DFT results

GFN1-xTB (tight binding) predicts that 2H-carborundum (-1.6% uniaxial strain along [1-100]) has a theoretical E_gap of 2.57 eV. In experiments on unstrained SiC (2H, P63mc), the band gap is 3.2 eV.
vdW-DF3-opt1 gives CaF₂ (calcium difluoride) (Fm3̄m, No. 225) (+1.12% shear strain between [110] and [001]) (remark: without LO-TO splitting) a highest Γ-point phonon frequency of 329 cm^-1. When unstrained CaF2 (fluorite, Fm-3m) is measured, the highest zone-centre phonon is 323 cm⁻¹ (single crystal, 300 K, Raman spectroscopy).
hybrid DFT (HSE06) predicts that AlN₂P (P4̄m2, No. 115) (on the lattice of AlBN2) has a theoretical E_gap of 0.00 eV.
EAM (force field) predicts that AgCu₈ (I4/mmm, No. 139) (+1.6% biaxial strain in the (001) plane) (remark: without LO-TO splitting) has a highest Γ-point phonon frequency of 256 cm^-1.